With r2SCAN meta-GGA, we obtain for Al6RhIrTi [P4mm] a formation enthalpy of -0.51 eV/atom.
With r2SCAN-L, we obtain for MoTa2N3 [R32] a volume per atom of 10.7 Å3/atom.
With HISS, we obtain for LiCsGeF6 [P312] a calculated lowest direct bandgap of 9.688 eV, a Voigt–Reuss–Hill shear modulus of 12.37 GPa, a modulus of elasticity (Hill average) of 32.15 GPa, a single-crystal elastic constant C11 of 44.16 GPa, a single-crystal elastic constant C12 of 18.48 GPa and a single-crystal elastic constant C13 of 15.97 GPa.
With HSE06 hybrid DFT, we obtain for CdIn4As4Se [R3m] a calculated energy band gap of 0.40 eV.
Calculations on InZn3AgS5 [P1] with DFT (PBEsol) (remark: doubtful) yield a direction-averaged optical dielectric constant of 6.728 and a static refractive index n(0) averaged over directions of 2.594. As measured, InZn3AgS5 (phase not stated) has a refractive index of 2.46 (at 532 nm, in the basal plane, 298 K).
Calculations on HfPbO3 [P21/m] with DFT (PBEsol) yield a Voigt–Reuss–Hill shear modulus of 51.04 GPa, a modulus of elasticity (Hill average) of 128.2 GPa, a Hill-averaged Poisson ratio of 0.256, a polycrystalline longitudinal elastic wave velocity vl of 3.981 km/s and an isotropic aggregate VS of 2.281 km/s.
Calculations on AuAg3Pd4 [R-3m] with r2SCAN+rVV10 (remark: doubtful: it includes the strain energy of another functional's geometry) yield a formation enthalpy of -0.09 eV/atom.
Calculations on hexagonal close-packed Ni (+4.5% shear, axes [1-100] and [11-20]) with r2SCAN+rVV10 yield a N(E) within ~0.2 eV of EF of 1.489 states/eV per atom, a ⟨vF⟩ of 2.589 10⁵ m/s, a spin polarization near EF of -80.64 % and a largest atomic spin magnetic moment of 0.697 μB. In the lab, unstrained Ni (Fm-3m) shows an ordered moment of 0.62 μB (for Ni, neutron scattering).
With rev-vdW-DF2, we obtain for AgHg2InSe4 [I-42m] (-2% biaxial strain in the (001) plane) (remark: without LO-TO splitting) an ω_max(Γ) of 195 1/cm.
With DFT-LDA, we obtain for As2Te5 [Fdd2] a volume per atom of 33.8 Å3/atom.
With r2SCAN meta-GGA, we obtain for La2Mn2O3Te2 [I4/mmm] (-2.4% biaxial strain in the (100) plane, other dimensions held) a largest atomic spin magnetic moment of 4.076 μB, a total energy per atom referenced to zero strain of 13.02 meV per atom and an average in-plane normal stress (+ tensile, − compressive) of -4.572 GPa.
With DFT (PBEsol), we obtain for Ta2VCo2Cu [C2/m] a softest optical mode frequency at q = 0 (negative if unstable) of 87.70 1/cm.
Calculations on Cd3MgBa2Ge4 [C222] (biaxially strained by -1% in the (001) plane) with PET-OMAD-S (machine-learned potential) yield a softest optical mode frequency at q = 0 (negative if unstable) of 30.59 1/cm.
With AM05, we obtain for NiCo5 [P4/mmm] a N(E) within ~0.2 eV of EF of 1.085 states/eV per atom, a spin polarization near EF of -72.46 % and a largest atomic spin magnetic moment of 1.615 μB.
With SG4, we obtain for CuScSe2 [I-42d] a bulk modulus B of 65 GPa.
With optPBE-vdW, we obtain for WHfC [P31m] a N(E) within ~0.2 eV of EF of 0.480 states/eV per atom.
Calculations on RhPtNi2Ge2 [P4mm] with DFT (PBEsol) yield a N(E) within ~0.2 eV of EF of 0.428 states/eV per atom, a Voigt–Reuss–Hill shear modulus of 59.66 GPa, a modulus of elasticity (Hill average) of 163.8 GPa, a single-crystal elastic constant C11 of 258.7 GPa, a single-crystal elastic constant C12 of 195.0 GPa and a single-crystal elastic constant C13 of 172.7 GPa.
Calculations on Zn6SSe5 [P3m1] with PET-OMat-S (machine-learned potential) yield a bulk modulus B of 57 GPa.
With SOGGA, we obtain for Sc5C3N [P63mc] (+4.5% shear, axes [0001] and [1-100]) (remark: doubtful: differences from other cells or methods may come from unequal k-meshes, smearings or other settings; without LO-TO splitting) an ω_max(Γ) of 637 1/cm.
With r2SCAN+rVV10, we obtain for NiRhY [Imma] a formation enthalpy of -0.61 eV/atom.
With optB88-vdW, we obtain for Al2IrRu2Ti [Cmmm] a softest optical mode frequency at q = 0 (negative if unstable) of 113.5 1/cm.
Calculations on Li3SbSe2Te2 [Cmm2] with MACE-MPA-0 (machine-learned potential) yield a bulk modulus B of 7 GPa.
Calculations on PbTiSr2O6 [C2/m] with r2SCAN meta-GGA yield a formation enthalpy of -2.66 eV/atom.
Calculations on RuHf2Mg3 [P4/mmm] with TM yield a volume per atom of 19.9 Å3/atom.
Calculations on Ag5Pd [Cmmm] (biaxially strained by +0.8% in the (100) plane) with EAM (force field) yield a total energy per atom referenced to zero strain of 0.551 meV per atom and an average in-plane normal stress (+ tensile, − compressive) of 0.647 GPa.
Calculations on Ru2Nb5Ta [I4/mmm] with DFT (PBEsol) yield a lattice parameter a of 4.526 Å, a c of 12.88 Å, a mass per unit volume of 10.67 g/cm3 and a mean nearest-neighbor separation of 2.766 Å.
Calculations on Ag3Pt [Pm-3m] (+2% strain applied along the [111] axis) with MS-PBEl yield a N(E) within ~0.2 eV of EF of 0.323 states/eV per atom, a ⟨vF⟩ of 8.586 10⁵ m/s, a total energy per atom referenced to zero strain of 2.684 meV per atom and a σ (uniaxial, tension positive) of 2.906 GPa.
With r2SCAN meta-GGA, we obtain for Zn3Mg3GeS8 [C2/m] (remark: doubtful) a directional harmonic mean hole mass ⟨1/mh*⟩⁻¹ of 0.801 m_e.
With r2SCAN-L, we obtain for TiTaGe [I4/mmm] a calculated energy band gap of 0.00 eV.
Calculations on Cu6Se3S [R3] with r2SCAN meta-GGA yield a formation enthalpy of -0.17 eV/atom.
Calculations on NiSnO2 [P63/mmc] with DFT-LDA (remark: not the ground state) yield a N(E) within ~0.2 eV of EF of 0.588 states/eV per atom, a spin polarization near EF of 41.94 % and a largest atomic spin magnetic moment of 0.776 μB.
Calculations on ZnBeGe2As4 [I-4] (+0.5% strain applied along the [110] axis) with HSE06 hybrid DFT yield a lattice parameter a of 5.552 Å, a c of 11.04 Å, a mass per unit volume of 5.068 g/cm3, a mean nearest-neighbor separation of 2.339 Å, a shortest As–neighbor distance in the first coordination shell of 2.276 Å and a maximum distance from As to its first-shell neighbors of 2.455 Å.